Simulation summary

r2SCAN + spin-orbit coupling predicts that Ag8Te3Se in P1 has a r2SCAN gap with the coupling of 0.30 eV. r2SCAN meta-GGA gives Sr3GaN3 in R3m a volume of 20 Å³ per atom. Measurements on Sr3GaN3 (P63/m) find a volume of 19.25 Å³/atom (235 K, diffraction). r2SCAN meta-GGA predicts that Cs2Sb2O5 in P1 has a mean electron effective mass of 1.60 electron masses. r2SCAN meta-GGA predicts that RuPrBa2O6 in C2/m has a nearest neighbours (Ru–O) of 1.96 Å, a nearest neighbours (Pr–O) of 2.34 Å and a nearest neighbours (Ba–O) of 2.77 Å. HSE06 hybrid DFT gives Bi4Rh2Sr3 in C2/m a calculated band gap with spin-orbit coupling of 0.00 eV. r2SCAN shifted to the HSE06 gap predicts that filled skutterudite Fe4ThP12 has a direct absorption at 589 nm of 1.6 per μm and an efficiency of an ideal solar cell 0.5 μm thick by direct absorption of 10.1 %. r2SCAN+rVV10 shifted to the HSE06 gap predicts that NbTaBaS6 in P3 has a refractive index at long wavelengths of 2.91, an electronic permittivity of 8.49, a refractive index at 589 nm of 3.83, a birefringence at long wavelengths of 0.211, a birefringence at 589 nm of 0.480 and an onset of direct absorption at 1 per μm of 2.01 eV. r2SCAN+U predicts that Cr2YO6 in P-31m has a nearest neighbours (Cr–O) of 1.87 Å and a nearest neighbours (Y–O) of 2.29 Å. r2SCAN meta-GGA predicts that Y5CuGa4 in P4/mmm has a mean Bader charge (Y) of 1.47 e, a mean Bader charge (Cu) of -1.50 e and a mean Bader charge (Ga) of -1.46 e. r2SCAN meta-GGA gives Mn4LaP12 in Im-3 an interband ε2 (0.5 eV) of 52, an interband ε2 (0.75 eV) of 23, an interband ε2 (1 eV) of 8.8, an interband ε2 (1.25 eV) of 7.7, an interband ε2 (1.5 eV) of 8.1 and an interband ε2 (2 eV) of 11. r2SCAN+U+rVV10 predicts that IrFe2Cl8 in Cm has an electrons per atom (filled shells, Fe 3d) of 6.0, a band centre from the valence band top (filled shells, Fe 3d) of -4.90 eV, an electrons per atom (filled shells, Ir 5d) of 7.4, a band centre from the valence band top (filled shells, Ir 5d) of -2.49 eV, an electrons per atom (filled shells, Cl 3p) of 5.4 and a band centre from the valence band top (filled shells, Cl 3p) of -3.09 eV. r2SCAN+rVV10 shifted to the HSE06 gap gives Na2BCl5 in Cm a refractive index at 589 nm (at 39° from a) of 1.54, a refractive index at 589 nm (along b) of 1.63 and a refractive index at 589 nm (at 39° from c) of 1.64. r2SCAN+rVV10 gives TiCr2Te6 in C2/m a magnetisation of 0.25 T and a spin polarisation at Fermi level of 20 %. r2SCAN meta-GGA predicts that Al3La2 in Cmce has an interband ε2 (0.5 eV) of 45, an interband ε2 (0.75 eV) of 36, an interband ε2 (1 eV) of 30, an interband ε2 (1.25 eV) of 31, an interband ε2 (1.5 eV) of 27 and an interband ε2 (2 eV) of 25. r2SCAN meta-GGA gives In2ScY2 in Immm a site moments (Y) of 0.17 μB, a site moments (Sc) of 0.23 μB and a site moments (In) of -0.04 μB. r2SCAN+rVV10 predicts that CrFeTe4 in P2/m has an electrons per atom (filled shells, Fe 3d) of 6.7, a band centre from the Fermi level (filled shells, Fe 3d) of -2.94 eV, an electrons per atom (filled shells, Cr 3d) of 4.9, a band centre from the Fermi level (filled shells, Cr 3d) of -2.11 eV, an electrons per atom (filled shells, Te 5s) of 1.9 and a band centre from the Fermi level (filled shells, Te 5s) of -11.28 eV.